Simulation summary

HSE06+D3(BJ) predicts that Au2BrI in P-421m (remark: doubtful: it relaxed to a cell whose proportions differ from the given one's by over 8%) has a mean atomic volume of 28.9 Å³/atom.

r2SCAN+rVV10 predicts that Zr2Ti2Ru in R-3m has a mean atomic volume of 18.3 Å³/atom.

PBEsol predicts that Rb2TiBrCl5 in I4mm has a mean atomic volume of 27.8 Å³/atom.

optB86b-vdW predicts that Sn2Cu in I4/mcm has a mean atomic volume of 21.0 Å³/atom.

PET-OMat-S (machine-learned potential) predicts that InSc in P4/mmm has a mean atomic volume of 22.6 Å³/atom.

GFN1-xTB (tight binding) predicts that GaAs in P42/mnm (+1.2% biaxial strain in the (001) plane) has a mean atomic volume of 25.8 Å³/atom. As measured, unstrained GaAs (F-43m) has a volume of 22.59 Å³/atom (diffraction).

SevenNet-0+D3(BJ) (machine-learned potential) predicts that Ga4Se3S in P63mc has a mean atomic volume of 24.0 Å³/atom.

HISS+SOC gives TiIrAl4 in Cmmm a mean atomic volume of 18.1 Å³/atom.